{"compound": "LaGa2", "space_group": "P6/mmm", "system": "+2% uniaxial strain along [1-100]", "method": "LDA", "volume [Å³/atom]": 22.8, "expt.": "unstrained LaGa2 (P6/mmm): volume = 23.72 Å³/atom (293 K, diffraction)"}
{"compound": "CoCu", "space_group": "R-3m", "system": "at a pressure of 10 GPa", "method": "r2SCAN-L", "density of states within about 0.2 eV of the Fermi level [states/eV per atom]": 0.686, "mean Fermi velocity [10⁵ m/s]": 4.347, "spin polarisation near the Fermi level [%]": -55.70, "largest spin moment on one atom [μB]": 1.635}